crystal; space group; system; theory; calculated band gap [eV]; observed
Ge1 Mo1 Ti1; P4/nmm, No. 129; -; DFT-HSE06; 0.00; -
ordered TiTaSe₀.₇₅S₀.₂₅; I4mm, No. 107; -; HSE06+D3(BJ); 0.00; -
Hf2 N2 S1; P3̄m1, No. 164; at p = 4 GPa; HSEsol; 1.64; -
ordered TiAsTe₀.₇₅Se₀.₂₅; C2, No. 5; -; PBEsol+DMFT; 0.00; -
Cu1 Ga1 Mg4; I422, No. 97; biaxially strained by +3% in the (100) plane, cell otherwise fixed; DFT-HSE06; 0.00; -
Hg3 S1 Te2; C2, No. 5; -; DFT-HSE06; 1.57; -
ZnP2; Pna21; -; AM05; 1.42; ZnP2 (P41212): band gap 2.18 eV (single crystal, 293 K)
B3 N2 P1; I4̄m2, No. 119; at p = 20 GPa; DD-RSH-CAM; 2.11; -
BaAl2Sn3; P6/mmm; on the lattice of BaGa2Sn3; TM; 0.00; -
Cu2 Hg1 S1 Si1 Te3; Cm, No. 8; -; DFT-HSE06; 0.92; -
PdP2; C2/c; -; DFT-HSE06; 1.01; band gap 0.65 eV
10H-SiC; P3m1; -; DFT-HSE06; 2.93; SiC (phase not stated): band gap 2.86 eV (298 K, one of two polymorphs)